Simulation summary

| formula | space group | system | functional | remark | result | expt. |
|---|---|---|---|---|---|---|
| TiO2 | P3_221, #154 | - | PBE | - | atomic volume 20.1 Å³/atom | TiO2 (P42/mnm): volume 10.38 Å³/atom (diffraction) |
| Sb4S2TeSeI4 | Pm, #6 | +3.6% shear, axes [010] and [100] | PBEsol | - | calculated energy band gap 1.06 eV | - |
| spinel ZnGa2O4 | - | [111] axis strained uniaxially by +3.6% | r²SCAN | - | calculated energy band gap 2.92 eV | - |
| AgNO3 | R-3c, #167 | - | LDA | - | theoretical density 4.770 g/cc; mean nearest-neighbour distance 1.472 Å; a-axis lattice constant 5.019 Å; lattice constant c 16.26 Å; average nearest-neighbor distance at the 6-coordinate Ag site 2.349 Å | a = 5.174, c = 17.018 Å (calcite type (NaNO3 structure), hexagonal cell, 483 K); AgNO3 (Pbca): density 4.4 g/cm³ (298 K) |
| Mg2TiCrO6 | P4/mmm, #123 | - | SevenNet-0 (machine-learned potential) | - | lowest Γ-point phonon frequency excluding acoustic modes (imaginary reported as negative) -241.2 1/cm | - |
| RuNi2Si6 | I4/mmm | - | PBEsol | - | calculated energy band gap 0.00 eV | - |
| wurtzite MgTe | P6_3mc, #186 | - | r²SCAN | - | shear modulus (VRH average) 13.38 GPa; Young's modulus (Voigt–Reuss–Hill average) 35.90 GPa; elastic constant C11 56.79 GPa; elastic constant C12 30.82 GPa; elastic constant C13 25.40 GPa | - |
| ScZnAlC2 | P-4m2 | - | MACE-MPA-0 (machine-learned potential) | without LO-TO splitting | highest-frequency Γ mode without LO–TO splitting 576 1/cm | - |
| RuNi3Ge2Si2 | Pm | - | PBEsol | - | calculated energy band gap 0.00 eV | - |
| Ca6SiGeN2 | Fm-3m | - | PBEsol | - | N(E) within ~0.2 eV of EF 0.804 states/eV per atom; shear modulus (VRH average) 41.31 GPa; Young's modulus (Voigt–Reuss–Hill average) 101.2 GPa; elastic constant C11 110.7 GPa; elastic constant C12 36.45 GPa; elastic constant C44 44.38 GPa | - |
| MnFe3 | Pmm2, #25 | - | r²SCAN | - | N(E) within ~0.2 eV of EF 1.081 states/eV per atom; average Fermi velocity 3.112 10⁵ m/s | - |
| MgSiN2 | R3m | - | MACE-MPA-0 (machine-learned potential) | - | elastic constant C44 37.77 GPa | - |
| Sn4S5Te2Se | - | 2D sheet | LDA | - | N(E) within ~0.2 eV of EF 0.173 states/eV per atom | - |
| WN | I4/mmm, #139 | (001)-plane biaxial strain: -1.2% | PET-OMAD-S (machine-learned potential) | - | elastic strain energy 7.277 meV atom⁻¹; average in-plane stress (tensile positive) -8.766 GPa | - |
| KCeCo2O6 | P4/mmm | - | MACE-MPA-0 (machine-learned potential) | - | lowest Γ-point phonon frequency excluding acoustic modes (imaginary reported as negative) -130.7 1/cm | - |
| Zn2SSe | R3m, #160 | [0001] axis strained uniaxially by -1.2% | PBE0@PBE | - | calculated energy band gap 3.38 eV | - |